First-principles data

CSiO4 [I41md], +2.4% uniaxial strain along [110] by DFT-LDA → calculated VBM–CBM gap 4.93 eV
SiBr₃ [C2/m, #12] by rev-vdW-DF2 (remark: without LO-TO splitting) → highest optical phonon frequency at Γ 533 cm-1
Zn₃CdTe₄ [Cm, #8], at 12 GPa by DFT (PBE) → lowest ω_opt(Γ) (< 0 if imaginary) 11.70 cm-1
Co₂Fe₂N [P4/mmm, #123] by WC → electronic density of states near the Fermi level (within about 0.2 eV) 0.930 states/eV per atom, spin polarisation in the vicinity of the Fermi level -41.07 %, largest on-site spin moment 2.281 μB
MoVTaO₈ [Cm, #8], +2% [001] uniaxial strain by r2SCAN+rVV10 → electron band mass 1.30 m₀
LaLuAl2O6 [P-3m1] by MACE-MPA-0 (machine-learned potential) → bulk modulus B_0 151 GPa
Al₄Ag [P6̄m2, #187], biaxial ε_∥ = -1%, (112̄0) plane by r2SCAN+D4 → electronic density of states near the Fermi level (within about 0.2 eV) 0.348 states/eV per atom
SnO₂ [P3₂21, #154] by HSEsol → calculated VBM–CBM gap 3.25 eV [expt.: SnO2 (P42/mnm): band gap = 3.6 eV (300 K, optical)]
NiTiSi₄ [F222, #22] by PET-OMat-S (machine-learned potential) (remark: without LO-TO splitting) → highest optical phonon frequency at Γ 438 cm-1
InSc₄YN₆ [C2/m, #12] by r2SCAN meta-GGA → direction-averaged hole mass m_h (harmonic mean) 0.485 m₀
Hf2MoN3 [P-3m1] by r2SCAN meta-GGA → volume per atom 11.1 A^3/atom
AlGa₃In₂Sb₆ [Cm, #8] by PET-MAD-S 1.6 (machine-learned potential) → lowest ω_opt(Γ) (< 0 if imaginary) 38.76 cm-1
CoIrRuTa [Pmmm, #47] by PET-OMat-S (machine-learned potential) → lowest ω_opt(Γ) (< 0 if imaginary) 116.0 cm-1
AlCuIrRu [P4mm, #99] by DFT (PBEsol) → resistivity–mean free path product in the basal plane 7.533 10⁻¹⁶ Ω m², ρλ figure of merit for c-axis transport 22.10 10⁻¹⁶ Ω m²
NbSnPb₂O₆ [P4/mmm, #123], at 5 GPa by DFT-LDA → electronic density of states near the Fermi level (within about 0.2 eV) 0.392 states/eV per atom
MoTaS₂Te₂ [P3m1, #156], biaxial ε_∥ = +0.8%, (0001) plane by optB86b-vdW → electronic density of states near the Fermi level (within about 0.2 eV) 0.586 states/eV per atom